* Zr3N4 (space group #227): PET-OMat-S (machine-learned potential) volume 13.7 Å³/atom; vs measured: Zr3N4 (I-43d): volume = 10.94 Å³/atom (diffraction)
* InAlO3 (space group #8): r2SCAN meta-GGA volume 11.1 Å³/atom
* Al2PAs (space group #31): GFN1-xTB (tight binding) volume 21.5 Å³/atom
* C (space group #166): vdW-DF-cx volume 8.8 Å³/atom; vs measured: C (Fd-3m): volume = 5.67 Å³/atom (313 K, diffraction)
* ilmenite CdTiO3: GGA-PBEsol volume 11.7 Å³/atom; vs measured: volume = 11.85 Å³/atom (diffraction)
* B2 YZn (space group #221): PET-OMat-S (machine-learned potential) volume 22.9 Å³/atom; vs measured: volume = 22.56 Å³/atom (diffraction)
* orthorhombic Ag3Sn: MACE-MPA-0 (machine-learned potential) volume 19.5 Å³/atom; vs measured: volume = 18.49 Å³/atom (diffraction)
* Fe2Ni2Tl2Te3S (space group #5): PET-OMat-S (machine-learned potential) (remark: not the ground state) volume 23.1 Å³/atom